{"formula": "In2Al3As5", "sg": "I-4m2", "case": "at 4 GPa", "xc": "rMS-RPBEl", "volume [A^3/atom]": 24.2}
{"formula": "Ruddlesden–Popper Sr3Ti2O7", "case": "biaxially strained by -1.6% in the (001) plane", "xc": "GGA-PBEsol", "low-frequency dielectric constant": 64.0, "lab value": "unstrained Sr3Ti2O7 (Ruddlesden-Popper n=2, I4/mmm): static permittivity 57.9 (ceramic, 300 K, dielectric measurement)"}
{"formula": "hexagonal Zr4InB2S", "sg": "P-6m2, hexagonal", "xc": "SevenNet-0 (machine-learned potential)", "stiffness matrix element C44 [GPa]": 45.59, "polycrystalline Poisson's ratio ν (Hill average)": 0.334, "polycrystalline longitudinal sound velocity [km/s]": 5.316, "S-wave velocity of the polycrystalline material [km/s]": 2.656, "ΘD (elastic) [K]": 339.0}
{"formula": "AlNbO4", "sg": "P2/c", "case": "+2% biaxial strain in the (100) plane", "xc": "SCAN0", "theoretical bandgap energy [eV]": 5.66}
{"formula": "rhombohedral CaB2GeO6", "sg": "R-3, rhombohedral", "xc": "DFT-LDA", "remark": "without LO-TO splitting", "highest Γ-point phonon frequency [1/cm]": 1257}
{"formula": "tetragonal Mg2CoPtCu4", "sg": "I4/mmm, tetragonal", "xc": "PBEsol+DMFT", "remark": "not the ground state", "largest persistent d-electron local moment in the paramagnet [Bohr magnetons]": 1.025, "maximum instantaneous local moment of a d shell [Bohr magnetons]": 1.527, "m*/m_band": 2.874}
{"formula": "Sr2CuInO3S", "sg": "P4/nmm", "xc": "r²SCAN", "hole effective mass (harmonic mean over directions) [m₀]": 1.148}
{"formula": "cubic LuIr4Au", "sg": "F-43m, cubic", "xc": "GGA-PBEsol", "lowest zone-center optical phonon frequency (negative if imaginary) [1/cm]": -55.99}